DFT results

Ga2Na2SeTe3 (Fmm2, orthorhombic), -2.4% equibiaxial strain in (010)
functional: PBEsol
cell volume per atom: 25.6 Å3/atom

C22H14N2 (P2_1/c, monoclinic), under an applied pressure of 6 GPa
functional: PET-MAD-S 1.6+D3(BJ) (machine-learned potential)
cell volume per atom: 7.4 Å3/atom
experiment: C22H14N2 (P21/c) at ambient pressure: volume 9.59 Å³/atom (293 K, diffraction)

intermetallic Sc2CrCo3 (R-3m, rhombohedral)
functional: PBEsol
cell volume per atom: 13.1 Å3/atom

intermetallic Ru4FeGa5 (P4/mmm, tetragonal)
functional: r2SCAN
cell volume per atom: 13.4 Å3/atom

O4PtSe (Cmcm, orthorhombic), under an applied pressure of 2.5 GPa
functional: PBEsol
cell volume per atom: 11.4 Å3/atom

NbCo3NiAg (R3m), at 6 GPa
functional: PET-OMat-S (machine-learned potential)
cell volume per atom: 12.4 Å3/atom

BaGe4Ni2SrZn2 (C222, orthorhombic), under an applied pressure of 4 GPa
functional: PBEsol
cell volume per atom: 18.0 Å3/atom

intermetallic AlMo (C2/m, monoclinic)
functional: PBEsol
cell volume per atom: 15.0 Å3/atom

ordered MgS0.125Se0.875 (P3m1, trigonal), -3% equibiaxial strain in (0001)
functional: PBEsol
cell volume per atom: 24.9 Å3/atom

AsTeU (P4/nmm, tetragonal), +4.5% equibiaxial strain in (001)
functional: AM05
cell volume per atom: 24.7 Å3/atom
experiment: unstrained AsTeU (P4/nmm): volume 25.36 Å³/atom (diffraction)

intermetallic Rh21NiPt2 (Immm, orthorhombic)
functional: PBEsol
cell volume per atom: 13.5 Å3/atom

BrI11Mg2Pb4 (Pm, monoclinic)
functional: rVV10
cell volume per atom: 39.3 Å3/atom

cadmium zinc telluride (CdZn2Te3) (P3m1, trigonal)
functional: PBEsol
cell volume per atom: 30.0 Å3/atom

C8H12P4 (P-1, triclinic), under an applied pressure of 1.5 GPa
functional: rVV10
cell volume per atom: 10.9 Å3/atom

rhenium molybdenum oxide (Re3MoO12) (Pmmm, orthorhombic)
functional: r2SCAN
cell volume per atom: 13.4 Å3/atom

intermetallic Pt3Pd2Cu (P-3m1, trigonal), under an applied pressure of 9 GPa
functional: revTPSS
cell volume per atom: 13.8 Å3/atom

intermetallic Cu3InSn3Bi (Pmm2, orthorhombic), under an applied pressure of 4.5 GPa
functional: r2SCAN
cell volume per atom: 21.2 Å3/atom

calcium aluminum telluride (Ca2Al2Te5) (P-3m1, trigonal)
functional: rev-vdW-DF2
cell volume per atom: 32.8 Å3/atom

rubidium potassium arsenide (Rb2KAs) (P6_3/mmc, hexagonal), +0.5% equibiaxial strain in (0001)
functional: HSE06
cell volume per atom: 41.5 Å3/atom

Rh4NiPt5 (P3m1)
functional: PBEsol
cell volume per atom: 14.1 Å3/atom

VFe2Al (Fm-3m), +1% biaxial strain in the (001) plane
functional: r2SCAN
cell volume per atom: 11.5 Å3/atom

intermetallic Co2NiIr2Al5 (P-1, triclinic)
functional: MACE-MPA-0 (machine-learned potential)
cell volume per atom: 12.7 Å3/atom

Al2Ga3N4P (R3m, rhombohedral), under an applied pressure of 9 GPa
functional: PBEsol
cell volume per atom: 11.8 Å3/atom

Mo8Cr (I4/mmm), +2% biaxial strain in the (001) plane
functional: r2SCAN+rVV10
cell volume per atom: 15.5 Å3/atom

ordered GaSe0.5S0.5 (Cm, monoclinic)
functional: HSE06+D3
cell volume per atom: 24.7 Å3/atom

yttrium manganese zirconium sulfide (Y2MnZrS6) (R3, rhombohedral), -0.8% equibiaxial strain in (10-10)
functional: r2SCAN
cell volume per atom: 22.8 Å3/atom

VWO2 (R-3m)
functional: SOGGA
cell volume per atom: 10.4 Å3/atom

SrLaCu2Ga12 (I4/mmm)
functional: r2SCAN
cell volume per atom: 18.7 Å3/atom

sodium bismuth silver chloride (NaBiAg2Cl6) (R3, rhombohedral), under an applied pressure of 6 GPa
functional: r2SCAN
cell volume per atom: 22.1 Å3/atom

HfPtSe2Te2 (P3m1, trigonal)
functional: rev-vdW-DF2
cell volume per atom: 25.7 Å3/atom

SeTeTi (P3m1, trigonal)
functional: optB88-vdW
cell volume per atom: 25.6 Å3/atom

Ti3NbC2N2 (R-3m)
functional: r2SCAN
cell volume per atom: 10.1 Å3/atom